Formula; Symmetry; System; measured; Functional; Remark; Result
sodium aluminium hydride; Cmcm; -; -; r²SCAN; -; mean electron effective mass 0.84 m_e
HfTi2C2; R-3m; -; -; GGA-PBEsol; -; bulk modulus 159 GPa
AuSn2Sb; R-3m; +1% biaxial strain in the (0001) plane; -; SCAN+rVV10; -; volume 25 Å³/atom
Zn3ScS4; Cmmm; on the lattice of Mg3ScS4; -; N12; -; density of states within about 0.2 eV of the Fermi level 0.386 states/eV per atom
Ga2AlBSb4; P3m1; +2% biaxial strain in the (0001) plane, other dimensions held; -; GGA-PBEsol; -; "density of states within about 0.2 eV of the Fermi level 0.058 states/eV per atom; energy relative to the unstrained cell 8.692 meV/atom; mean in-plane stress, positive in tension 2.559 GPa"
NaLaTe2; R-3m; -; -; GGA-PBEsol; -; calculated band gap 1.4 eV
cotunnite (lead dichloride); Pnma; at 8 GPa; PbCl2 (Pnma): band gap = 4.86 eV (probably a direct gap, at an unstated temperature, from optical spectra, on microcrystals embedded in NaCl); r²SCAN; -; calculated band gap 4.0 eV
LaRhTe; F-43m; -; -; r²SCAN; -; lowest optical phonon at the zone centre (negative if imaginary) 81.81 cm⁻¹
Al3B2N5; R3m; -; -; r²SCAN; -; lowest optical phonon at the zone centre (negative if imaginary) 139.0 cm⁻¹
Sr2PtH4; I4/mmm; -; -; optB88-vdW; -; "hole mass (harmonic mean over directions) 0.557 m_e; shear modulus (Hill average) 25.21 GPa; Young's modulus (Hill average) 63.90 GPa; elastic constant C11 91.03 GPa; elastic constant C12 20.46 GPa"
Li2LaAlO4; I-42m; +1.6% biaxial strain in the (110) plane; -; r²SCAN; -; static dielectric constant 14
ordered CdNSe1.5S1.5; P1; -; -; r²SCAN; doubtful: it includes the strain energy of another functional's geometry; formation energy 0.2 eV/atom
HfSi4C3Ge2; Cm; -; -; r2SCAN+rVV10; -; volume 15 Å³/atom
Pb2ZnSn3Se6; C2/m; -; -; MACE-MPA-0 (machine-learned potential); without LO-TO splitting; highest zone-center phonon frequency 249 cm-1
MnNiO2; Cmmm; at 4 GPa; -; r²SCAN; -; volume 10 Å³/atom
LaNi2P2; I4/mmm; at 7.5 GPa; LaNi2P2 (I4/mmm) at ambient pressure: volume = 15.47 Å³/atom (diffraction); PET-OMat-S (machine-learned potential); -; volume 15 Å³/atom
Nb2TiSnS8; P-1; -; -; rVV10; -; lowest optical phonon at the zone centre (negative if imaginary) -65.80 cm⁻¹
NaMg2GaO4; I-42m; -; -; MACE-MPA-0 (machine-learned potential); -; volume 13 Å³/atom
Ca2N2S; C2/c; -; -; r²SCAN; -; volume 17 Å³/atom
IrRhCdGa; F-43m; -; -; MN12-L; -; calculated band gap 0.0 eV
Ag2HgSnS3Se; Cm; +1% uniaxial strain along [010]; -; r2SCAN+SOC; -; "energy relative to the unstrained cell 0.336 meV/atom; uniaxial stress, positive in tension 0.420 GPa"
Au4AgSn3; Pmm2; +2% uniaxial strain along [001], other dimensions held; -; rSCAN; -; calculated band gap 0.0 eV
ordered Ba0.5Sr0.5O2; Cmmm; +0.5% biaxial strain in the (100) plane; -; BEEF-vdW; -; "energy relative to the unstrained cell 0.158 meV/atom; mean in-plane stress, positive in tension 0.597 GPa"
PtTe5; P2/m; -; -; PET-OMat-S (machine-learned potential); -; formation energy -0.2 eV/atom